DFT results

At the r2SCAN+rVV10 level, a sheet of Ge2Bi2Se5 (P-3m1) (1 layer) shows a cleavage energy E$_{cl}$ of 0.3 J m-2.
At the TM level, Al7 La4 Ni1 Pd6 Pt2 (Amm2) (middle pair) (remark: doubtful: it includes the strain energy of another functional's geometry) shows a pair interaction energy E$_{int}$ (negative values indicate attraction) of -0.060 eV.
At the PET-MAD-S 1.6 (machine-learned potential) level, A15 Ta$_3$Au (Pm$\bar{3}$n) shows a mean atomic volume of 18 Å3/atom. In experiments on it, the volume is 17.78 Å³/atom (diffraction).
According to PBEsol+D3(BJ), Rb$_2$HgO$_2$ (rubidium mercury oxide) (I4/mmm) has a calculated maximum bandgap in the neighbourhood of the Fermi energy of 2.020 eV and a calculated highest occupied to lowest unoccupied eigenvalue gap of 2.020 eV.
According to r2SCAN+SOC, Va$_{\mathrm{Te}}^{0}$ in B1 Hf2 Te1 (R$\bar{3}$m) (calculated in a cell of 28 atoms) has a density of electronic states g(E) within roughly 0.4 eV on either side of the Fermi level of 0.388 states/eV per atom.
According to r2SCAN+rVV10, Cr$_{\mathrm{In}}$ (11-fold site) in Ni-In compound Ni$_2$In$_3$ (P$\bar{3}$m1) (substituted fraction x = 1/18) has a ΔE$_{sub}$ of 1.1 eV.
According to DFT (PBEsol), Ge$_{\mathrm{V}}$ in zircon-type yttrium vanadate (substituted fraction x = 1/6) has a net spin magnetic moment per cell of 1.001 Bohr magnetons and a maximum local spin moment of 0.143 Bohr magnetons.
At the BEEF-vdW level, the Hf-V-Fe-W compound Hf$_4$V$_3$Fe$_3$W$_2$ (R$\bar{3}$m) (remark: doubtful: it includes the strain energy of another functional's geometry) shows an E$_{form}$ of -0.1 eV atom⁻¹.
According to DFT-LDA, the (110) surface plane of KVCl$_6$ (potassium vanadium chloride) (F$\bar{4}$3m) (slab thickness = 13.6 Å) has an ionization energy of 7.3 eV.
At the r2SCAN meta-GGA level, a neutral Zn vacancy (site 2 of 2) in CdZnSe2 (R3m) (32-atom cell, from the pure elements) shows a defect formation energy of 3.6 eV.
At the r2SCAN meta-GGA level, the (001) surface of NbMo2 (I4/mmm) (4.8 Å film) shows a surface energy σ of 3.8 J m-2.
According to TM, the (11-20) surface of RbMgRhCl6 (P312) (12.5 Å film) (remark: doubtful: it includes the strain energy of another functional's geometry) has a surface energy σ of 0.4 J m-2.